DFT results

## hexagonal caesium tetrafluoroborate (CsBF₄) in P6₃mc
HSE06 results
volume: 19.9 Å³ per atom
expt.: CsBF4 (Pnma): volume 18.14 Å³/atom (diffraction)

## hexagonal KV₃Te₃ in P6̄
PBEsol results
density: 5.48 g/cm³
states at Fermi level: 0.72 per eV per atom

## CoB2O4 in I-4, double counting: following, kelvin: 600
PBEsol+DMFT at 600 K results
magnetic ions' share of the states at the poorer edge of the gap by DMFT, taken as 0 if there is no gap or a wide band sets it: 88 %
mean lasting moment of the Co atoms by DMFT: 2.9 μB

## Lu2ZrS4 in Cmmm
r2SCAN results
net magnetic moment: 0.00 μB per atom

## triclinic La₅Re₂O₁₁ in P1
r2SCAN results
calculated least direct gap: 0.61 eV

## (C4H4N2)(C2Cl2) in Pmmm
r2SCAN+D4 results
calculated band gap: 1.79 eV

## monoclinic Ag₃F₈ in P2₁/c
r2SCAN results
formation energy: -1.19 eV per atom

## tetragonal CuBS₂ in P4̄m2
PBE results
density: 4.01 g/cm³
cohesive energy: 4.23 eV/atom

## alpha-FeB₂O₄
r2SCAN+U results
largest atomic moment: 3.48 μB
magnetisation: 0.00 T
lead of parallel spins over the best other order: -3 meV per magnetic atom

## tetragonal MnAlSi in P4/nmm
r2SCAN+rVV10 results
volume: 13.8 Å³ per atom

## double perovskite Sr₂CrTaO₆, double counting: following, kelvin: 600
PBEsol+DMFT at 600 K, paramagnetic results
gap of the paramagnet by DMFT: 2.6 eV
paramagnet's largest lasting local moment along one axis by DMFT: 2.9 μB
largest instantaneous local moment along one axis by DMFT: 3.04 μB

## cubic TiFeRh₂ in Fm3̄m
r2SCAN results
largest atomic moment: 3.42 μB
magnetisation: 0.90 T
size of the spin polarisation at Fermi level: 54 %
lead of parallel spins over the best other order: 63 meV per magnetic atom

## B2CN2 in R3m
r2SCAN results
density: 3.49 g/cm³
energy above competing phases: 157 meV/atom
cohesive energy: 6.86 eV/atom

## orthorhombic NaLa(CO₃)₂ in Pmc2₁
PBE results
density: 3.16 g/cm³
cohesive energy: 6.10 eV/atom

## monoclinic AgTaSiO₅ in C2/c
PBE results
net magnetic moment: 0.00 μB per atom

## orthorhombic LaLuSe₃ in Pnma
r2SCAN+rVV10 results
net magnetic moment: 0.00 μB per atom